formula; space group; system; functional; volume [Å^3/atom]; experimental value
germanium carbide (GeC); Cm; +2.4% axial strain in the [010] direction; PBEsol; 12.5; -
silver (Ag); Cmcm; -; EAM (force field); 18.2; Ag (Fm-3m): volume = 17.06 Å³/atom (diffraction)
In2GaAlN4; P3m1; -2.4% uniaxial strain along [0001]; PBEsol; 13.0; -
BaMgC₂O₆; R3̄m; -; PBEsol; 12.0; volume = 12.21 Å³/atom (diffraction)
CsNaH2; R-3m; -; PBEsol; 21.2; -
BaSrHfNbO₆; F4̄3m; -; PBEsol; 13.7; -
ordered Sc₀.₅Al₀.₅N; P6̄m2; -; LDA; 11.4; -
AgCu; P4/mmm; +3% axial strain in the [001] direction; MS2; 14.1; -
Sc₂InAlGaN₅; Cm; -; SevenNet-0 (machine-learned potential); 11.1; -
InGaO₃; R32; (0001) plane strained biaxially by -2%; PBEsol; 11.0; unstrained InGaO3 (P63/mmc): volume = 11.42 Å³/atom (diffraction)
K3LiCr2O8; P-3m1; -; PBE; 15.6; -
CuInPI; I2₁2₁2₁; (100) plane strained biaxially by -1.5%; LDA; 25.5; -
B1 sodium fluoride; -; -; LDA; 11.6; volume = 12.49 Å³/atom (341 K, diffraction)
Li₂MgPb; P6₃/mmc; -; PBEsol; 22.1; Li2MgPb (Fm-3m): volume = 19.49 Å³/atom (diffraction)
SnSi₂O₆; C2; -; SevenNet-l3i5+D3(BJ) (machine-learned potential); 13.9; -
Ta₂Nb₂VN₅; C2/m; external pressure of 3 GPa; PBE; 10.5; -
Sc₂GaAlO₆; R3; -; MACE-MPA-0 (machine-learned potential); 10.5; -
ordered Mo₀.₂₅W₀.₇₅S₂; Imm2; (001) plane strained biaxially by -1.6%; GFN1-xTB (tight binding); 16.7; -
vanadium nitride (VN); Fm3̄m; external pressure of 9 GPa; revPBE; 8.6; VN (Fm-3m) at ambient pressure: volume = 8.77 Å³/atom (diffraction)
GeSi₂O₆; C222; -; PET-OMat-S+D3(BJ) (machine-learned potential); 14.7; -
CuGaSeTe; I2₁2₁2₁; -; PBEsol+D3; 24.1; -
GeSb₂S₄; R3̄m; -; rVV10; 23.4; -
Pb2NbZrO6; P4/mmm; -; r2SCAN; 13.9; -
GaInAsSb; R3m; -; PET-MAD-S 1.6 (machine-learned potential); 28.6; -
ordered GeS₀.₅Se₀.₅; P2₁/m; -; rev-vdW-DF2; 22.2; -
fluorite magnesium fluoride; Fm3̄m; -; PET-MAD-S 1.6 (machine-learned potential); 9.9; MgF2 (P42/mnm): volume = 10.88 Å³/atom (diffraction)
B2 CoAl; Pm-3m; at 5 GPa; PBE; 11.3; -
ordered Ta₀.₅Nb₀.₅C; Pmm2; -; PET-OMat-S (machine-learned potential); 11.7; -
Ti4Ru5Ni; P4/mmm; -1.5% biaxial strain in the (110) plane; PET-OMat-S (machine-learned potential); 14.0; -
TiTaSiGe; Pmm2; -; PBEsol; 15.5; -
WAl₅; P6₃22; +1.6% axial strain in the [0001] direction; EAM (force field); 17.0; -
ordered RuSn₀.₂₅Si₀.₇₅; R3; -; RPBE; 14.7; -